{"formula": "cubic perovskite LaMnO3", "xc": "DFT (PBE)", "magnetization M [μ_B/atom]": 0.73}
{"formula": "HfZrV2S8", "sg": "P2/m", "case": "spins ferromagnetic", "xc": "PBE+D3(BJ)", "magnetization M [μ_B/atom]": 0.17}
{"formula": "RuCoBr6", "sg": "P-31m", "xc": "r²SCAN+rVV10", "magnetization M [μ_B/atom]": 0.57}
{"formula": "Cd4CrAlO7", "sg": "P63/mmc", "xc": "r2SCAN meta-GGA", "magnetization M [μ_B/atom]": 0.23}
{"formula": "CrNiAs", "sg": "P-62m", "xc": "AM05", "magnetization M [μ_B/atom]": 0.98, "observed": "saturation moment per atom 0.3713 μB (powder, 4.2 K, SQUID magnetometry)"}
{"formula": "CuZnO2", "sg": "P-4m2", "xc": "DFT-LDA", "magnetization M [μ_B/atom]": 0.19}
{"formula": "VMnAlC", "sg": "P3m1", "case": "P3m1 order with 17% unlike pairs", "xc": "DFT (PBEsol)", "magnetization M [μ_B/atom]": 0.42}
{"formula": "EuGa2As2", "sg": "P2/m", "xc": "PBE+U", "magnetization M [μ_B/atom]": 1.40}
{"formula": "RuCo2Cu", "sg": "C2/m", "case": "ε_[010] = +3.6%, uniaxial", "xc": "DFT-LDA", "remark": "not the ground state", "magnetization M [μ_B/atom]": 0.45}
{"formula": "body-centered cubic Ni", "xc": "DFT (PBE)", "magnetization M [μ_B/atom]": 0.55, "observed": "Ni (bcc, Im-3m): saturation moment per atom 0.52 μB (film under 3.5 nm thick on GaAs(001))"}
{"formula": "WVS4", "sg": "P-6m2", "case": "+1% biaxial strain in the (0001) plane", "xc": "optB88-vdW", "magnetization M [μ_B/atom]": 0.10}
{"formula": "Co3Pt3Al2", "sg": "Fmmm", "xc": "PW91", "magnetization M [μ_B/atom]": 0.58}
{"formula": "ordered Hf0.25Zr0.5Ti0.25S2", "sg": "Pmm2", "xc": "DFT (PBE)", "magnetization M [μ_B/atom]": 0.02}
{"formula": "CuCrTaO4", "sg": "P4122", "xc": "PBE+U", "magnetization M [μ_B/atom]": 0.00}
{"formula": "Y2Mn2O7", "sg": "Fd-3m", "case": "magnetic ordering: ferromagnetic", "xc": "HSE06 hybrid DFT", "magnetization M [μ_B/atom]": 0.55, "observed": "Y2Mn2O7 (Fd-3m): saturation moment per atom 0.4818 μB (powder, 5 K, magnetization versus field)"}
{"formula": "ZrMnAu", "sg": "C2/m", "case": "(010) biaxial strain, ε = -1%", "xc": "DFT (PBEsol)", "magnetization M [μ_B/atom]": 0.97}